How well do first-principles methods describe ThPS (P4/nmm)?

### Lattice constant a
| source | value | notes |
|---|---|---|
| expt. | 3.986 Å | 295 K, X-ray diffraction |
| r2SCAN | 3.973 Å | calculated |

### Lattice constant c
| source | value | notes |
|---|---|---|
| expt. | 8.178 Å | 295 K, X-ray diffraction |
| r2SCAN | 8.22 Å | calculated |

### Band gap
| source | value | notes |
|---|---|---|
| expt. | 0 eV | metallic, no gap |
| PBEsol | 0.00 eV | calculated |
| vdW-DF-cx | 0.00 eV | calculated |
| WC | 0.00 eV | calculated |
| r2SCAN | 0.00 eV | calculated |
| r²SCAN+rVV10 | 0.00 eV | calculated |
| revTPSS | 0.00 eV | calculated |
| HSE06 | 0.00 eV | calculated |